DFT results

InAu5Al (P4/mmm) was studied in GGA-PBEsol, where its phonon-limited resistivity at 300 K equals 10.6 μΩ cm.
Ca1 Cd1 S3 Zn1 (Cm) was studied in DD-r²SCANH, where its calculated smallest direct gap equals 3.854 eV.
Within HSE06+BSE, Lu1 Na1 O2 (P6₃/mmc) (under uniaxial strain of -1% in the [1-100] direction) is found to have a refractive index at 589 nm with excitons of 1.990.
Ca1 O6 Si1 Te1 (P-6c2) (under uniaxial strain of +3% in the [0001] direction) was studied in r²SCAN, where its volume equals 12.2 Å³/atom.
Within MS0, Ca3 Se1 Te2 (P-3m1) is found to have a formation energy of -1.88 eV/atom.
Within HSE, In4 Pd3 Pt1 (Pm) is found to have a calculated band gap of 0.00 eV.
Within AK13, Ca1 Cd1 F6 Rb2 (Fm-3m) (remark: doubtful) is found to have a hole mass (harmonic mean over directions) of 1.806 m_e.
Within HSE, NiZnGe (Imma) is found to have a volume of 14.9 Å³/atom.
NSe (C2/c) (at 1 GPa) was studied in HSE06+D3(BJ), where its calculated band gap equals 2.82 eV.
Within HISS+SOC, Hg3 Se1 Te2 (I-4m2) (remark: doubtful: the gap is so narrow that the bands may be crossed or inverted) is found to have a calculated smallest direct gap of 0.075 eV.
Within rev-vdW-DF2, Au1 Sn2 (Pnnm) ((010) biaxial strain, ε = +1.5%) (remark: doubtful) is found to have an energy relative to the unstrained cell of 3.065 meV/atom.
Within r²SCAN, Mo1 Ni1 Rh1 (P6₃/mmc) (remark: doubtful) is found to have a volume of 13.4 Å³/atom.
TiSi3C4 (R3m) was studied in GGA-PBEsol (remark: without LO-TO splitting), where its highest zone-center phonon frequency equals 853 cm-1.
As2 B3 Sb1 (P3m1) was studied in r²SCANh, where its calculated band gap equals 1.35 eV.
Within GGA-PBEsol, C1 Hf2 N1 Ti1 (R3m) (remark: doubtful: the cell is unstable against strain in DFT) is found to have an elastic constant C11 of 402.3 GPa, an elastic constant C12 of 88.49 GPa, an elastic constant C13 of 84.17 GPa, an elastic constant C33 of 371.4 GPa and an elastic constant C44 of -46.72 GPa.
Ba1 Cd2 O3 (P-3m1) was studied in WC, where its volume equals 15.1 Å³/atom.
Mo2 Ti3 Zn1 (Cmmm) was studied in r²SCAN, where its electron-phonon coupling constant λ equals 0.649 and its electrons' mean free path at 300 K equals 3.574 nm.
Within LDA, Ca2 Mg1 Se3 (P-3m1) is found to have a formation energy of -1.81 eV/atom.
In2 N4 Sc1 Y1 (Pmm2) (under uniaxial strain of -3% in the [001] direction) was studied in r²SCAN, where its calculated band gap equals 2.00 eV.
r-BN (under uniaxial strain of +3% in the [11-20] direction) was studied in HSE, where its calculated smallest direct gap equals 5.991 eV. Measurements on BN (hexagonal (layered), P63/mmc) find a smallest direct gap of 6.42 eV (film, 300 K, photocurrent excitation spectroscopy).
Within LDA, In4 S1 Se2 Te1 (Pm) is found to have a formation energy of -0.44 eV/atom.
Within mTASK, CdSbO2I (P21/m) is found to have a hole mass (harmonic mean over directions) of 0.789 m_e.
Cd2 Mg1 P2 (P-3m1) was studied in GGA-PBEsol, where its formation energy equals -0.22 eV/atom.
Within GGA-PBEsol, KBaSF (P4/nmm) is found to have a lowest optical phonon at the zone centre (negative if imaginary) of 44.99 cm⁻¹, a mean electronic relative permittivity of 3.742, a long-wavelength refractive index (mean over directions) of 1.934 and a birefringence (extraordinary less ordinary index) of -0.072.